Within DFT (PBEsol), M'-type LuTaO₄ (0 1 0) (5.4 Å thick film) is found to have an avg. NN distance rNN of 1.937 Å, a film thickness t from the outermost nuclear positions of 4.506 Å and a minimum interatomic distance of 1.840 Å. A 2D sheet of TaTe₂ (space group P6₃/mmc) (N = 4 layers) was studied in PBE+D3(BJ), where its theoretical band-gap energy equals 0.0 eV. Experimentally, bulk TaTe2 (C2/m) has a band gap of 0 eV (metallic, no gap). Within DFT (PBEsol), the (100) surface of Ga2AlPAs2 (space group I-4m2) (5.9 Å film) is found to have an avg. NN distance rNN of 2.398 Å, a film thickness t from the outermost nuclear positions of 4.503 Å and a minimum interatomic distance of 2.351 Å. Within PBE+D3, a neutral interstitial O atom (Oᵢ) in t-Te (27-atom cell, μi = μi(pure element)) (remark: doubtful: it includes the strain energy of another functional's geometry) is found to have a formation energy E_f of -0.6 eV. Within DFT (PBE), a W dopant on a Nb site (W_Nb) (site 2 of 2) in Ta₂NbVN₄ (space group P3m1) (25% W-doped) is found to have an electronic density of states near the Fermi level (within about 0.4 eV) of 0.310 states/eV per atom. A 2D sheet of MoSSe (space group Cm) (layer count 1) was studied in PBE+D3(BJ), where its theoretical minimum direct energy gap equals 1.666 eV. Si₅C₃Ge₂ (space group Cm) was studied in MACE-MPA-0 (machine-learned potential), where its θD from elastic constants equals 539.9 K. A neutral Si vacancy (site 9 of 11) in GeSi11 (space group P3m1) (36-atom cell) was studied in DFT (PBE), where its theoretical energy of the lowest unoccupied state relative to the highest occupied state equals 0.000 eV. Within B3LYP, F substituting for O in Ba2LaSbO6 (space group R-3) (1 in 24) is found to have a theoretical largest spacing between adjacent energy levels near the Fermi level of 2.342 eV, a theoretical energy of the lowest unoccupied state relative to the highest occupied state of 1.161 eV and a maximum local spin moment of 0.275 μB. Within DFT (PBE), CoNiCu (1 0 0) (space group C2/m) (12.2 Å thick film) is found to have a magnetization M of 0.7 μB/atom. Within AM05, a neutral interstitial H atom (Hᵢ) in Cu (calculated in a cell of 27 atoms) is found to have an electronic density of states near the Fermi level (within about 0.4 eV) of 0.283 states/eV per atom. L12 VPt₃ was studied in SevenNet-l3i5 (machine-learned potential), where its average volume per atom equals 15 Å^3/atom. Experiment gives VPt3 (Pm-3m) a volume of 14.49 Å³/atom (diffraction).